Calculated properties

[r2SCAN+D4] In3Ga2P3As2 (#44), -1% biaxial strain in the (001) plane: volume = 24.0 Å³/atom
[HSE06] perovskite MgGeO3 (Pnma) (remark: without LO-TO splitting): highest zone-center phonon = 790 cm-1 [experimental value: MgGeO3 (R-3): highest zone-centre phonon = 719 cm⁻¹ (powder, 293 K, Raman spectroscopy)]
[SevenNet-0 (machine-learned potential)] WNi3In2 (P4/mmm) (remark: doubtful: it relaxed to a cell whose proportions differ from the given one's by over 8%): volume = 15.1 Å³/atom
[LDA] Pb4HgS3Se2 (#107): volume = 24.6 Å³/atom
[PBEsol] La3SbTe2 (Immm): volume = 33.0 Å³/atom
[r2SCAN] Pb4SnSTe4 (R-3m), -1% biaxial strain in the (10-10) plane: calculated band gap = 0.62 eV
[PBEsol] TiAgGa (#129): density of states within about 0.2 eV of the Fermi level = 0.672 states/eV per atom, shear modulus (Hill average) = 39.75 GPa, Young's modulus (Hill average) = 107.5 GPa, elastic constant C11 = 195.1 GPa, elastic constant C12 = 61.98 GPa, elastic constant C13 = 104.2 GPa
[HSE06] In2Ga2Sb3As (#156): volume = 30.5 Å³/atom